ordered Sn0.5Ge0.5Se2 in #164 (-2.4% uniaxial strain along [0001]) was studied in r²SCAN+D3(BJ), where its E_strained − E_unstrained equals 1.562 meV atom⁻¹ and its uniaxial stress (+ tensile, − compressive) equals -0.779 GPa. the sodium indium sulfide Na2In2S3 in #12 was studied in DFT (PBE), where its reciprocal of the direction-averaged inverse hole effective mass equals 0.614 m₀. Within DFT (r2SCAN), TaSi4C5 in #44 is found to have an E_f of -0.14 eV per atom. SnReS3Se in P3m1 was studied in rev-vdW-DF2, where its E_f equals -0.28 eV per atom. Within BLYP, ordered Ti0.5Zr0.5O2 in #166 (remark: doubtful: it includes the strain energy of another functional's geometry) is found to have an E_f of -3.20 eV per atom. In the lab, ZrTiO4 (Pbcn) shows a formation enthalpy of -2024.1 kJ/mol (298 K). Mn2OSe in #115 was studied in PET-OMat-S (machine-learned potential) (remark: without LO-TO splitting), where its ω_max(Γ) equals 354 cm-1. Within DFT (LDA), LaRu4P12 in Im-3 (+1% uniaxial strain along [001]) is found to have a calculated band gap of 0.00 eV. In the lab, unstrained LaRu4P12 (filled skutterudite, Im-3) shows a band gap of 0 eV (a metal, no gap). ordered Sn0.5Ge0.5Ti2O6 in #5 was studied in DFT (LDA) (remark: doubtful), where its reciprocal of the direction-averaged inverse hole effective mass equals 3.015 m₀. rocksalt cadmium monosulfide in #225 was studied in DFT (PBE), where its volume per atom equals 20.8 Å^3/atom. When CdS (F-43m) is measured, the volume is 24.81 Å³/atom (diffraction). Within PET-OMat-S+D3(BJ) (machine-learned potential), ordered Se1.5S5.5As in #2 (+1.6% uniaxial strain along [001]) is found to have a volume per atom of 22.7 Å^3/atom. NiCuAl4 in Cmmm was studied in DFT (r2SCAN), where its calculated band gap equals 0.00 eV. Within revPBE, B1 strontium monosulfide is found to have a calculated band gap of 2.68 eV. Measurements on SrS (Fm-3m) find a band gap of 4.1 eV. Within hybrid DFT (HSE06), ordered MgGe0.5Sn0.5O3 in #9 (+1.5% biaxial strain in the (100) plane) is found to have a calculated band gap of 3.82 eV. Within DFT (r2SCAN), MgZn3O4 in Cc (-2% biaxial strain in the (001) plane) is found to have an electron band mass of 0.25 m₀. Within DFT (PBE), the ytterbium zinc sulfide YbZnS2 in #166 (at 2 GPa) is found to have an electron band mass of 0.32 m₀. trigonal elemental selenium in #154 was studied in DFT (r2SCAN), where its elastic modulus C33 equals 81.09 GPa, its elastic modulus C44 equals 14.21 GPa and its Poisson's ratio (Hill) equals 0.270. Experiment gives it a C33 of 74.1 GPa (hexagonal, single crystal, 300 K), a C44 of 14.8 GPa (trigonal, single crystal, 298 K) and a Poisson's ratio of 0.27 (trigonal, isotropic value calculated from elastic data).